Simulation summary

[DFT (PBEsol)] potassium fluoride KF [#225], biaxially strained by +1.5% in the (001) plane: volume per atom = 19.2 Å^3/atom [experimental value: unstrained KF (Fm-3m): volume = 19.11 Å³/atom (diffraction)]
[DFT (PBE)] Y3CuAu2 [P-3m1]: volume per atom = 22.8 Å^3/atom
[HSE06 hybrid DFT] macedonite (PbTiO3): theoretical electronic band gap = 2.90 eV
[DFT-LDA] zinc-blende ZnS [#216]: bulk modulus = 87 GPa [experimental value: bulk modulus = 76 GPa (cubic ZnS type, mean cation polyhedral modulus, equals crystal's by symmetry)]
[DFT-LDA] potassium cadmium phosphide K4CdP2 [#166]: theoretical electronic band gap = 0.70 eV
[PBE+rVV10L] brucite MgH2O2 [#164], uniaxially strained by +0.5% along [11-20]: volume per atom = 8.1 Å^3/atom [experimental value: unstrained MgH2O2 (P-3m1): volume = 8.15 Å³/atom (diffraction)]
[DFT (PBEsol)] LiAu2Al [Fm-3m]: elastic stiffness coefficient c44 = 66.44 GPa, Voigt-Reuss-Hill Poisson ratio ν_VRH = 0.348, vL (polycrystal) = 3.735 km s⁻¹, polycrystalline transverse sound velocity = 1.804 km s⁻¹, Debye temperature from elastic wave velocities = 245.3 K
[LDA+SOC] B1 BaSe, uniaxially strained by -3% along [111]: volume per atom = 33.8 Å^3/atom [experimental value: unstrained BaSe (Fm-3m): volume = 35.94 Å³/atom (diffraction)]
[vdW-DF-C09] Mg-Ag-Cd compound MgAg2Cd [#225]: volume per atom = 17.9 Å^3/atom [experimental value: volume = 18.29 Å³/atom (diffraction)]
[DFT (PBEsol)] rosiaite (PbSb2O6), P = 6 GPa: volumetric change = -5.679 %
[DFT (PBEsol)] calcium antimonide Ca3Sb2 [#164]: volume per atom = 32.0 Å^3/atom
[PBE+D4] B2AsSb [#115], biaxially strained by +2.4% in the (001) plane: strain-induced change in total energy = 13.27 meV/atom, average in-plane stress (σxx + σyy)/2 (tensile > 0) = 5.484 GPa
[HSE03] rock-salt SrSe [Fm-3m]: theoretical Eg (direct) = 3.450 eV [experimental value: smallest direct gap = 4.47 eV (NaCl type, single crystal, 2 K, direct gap at X point)]
[DFT (PBEsol)] antifluorite Rb2S [Fm-3m], at 2 GPa (remark: without LO-TO splitting): highest-frequency Γ mode without LO–TO splitting = 176 cm-1
[r2SCAN meta-GGA] Au-Cu-In compound AuCu2In [#156]: volume per atom = 16.1 Å^3/atom
[DFT-LDA] scandium yttrium aluminum nitride ScYAlN3 [#156]: elastic stiffness coefficient c33 = 451.6 GPa, elastic stiffness coefficient c44 = 134.7 GPa, Voigt-Reuss-Hill Poisson ratio ν_VRH = 0.246, vL (polycrystal) = 8.752 km s⁻¹, polycrystalline transverse sound velocity = 5.078 km s⁻¹, Debye temperature from elastic wave velocities = 756.1 K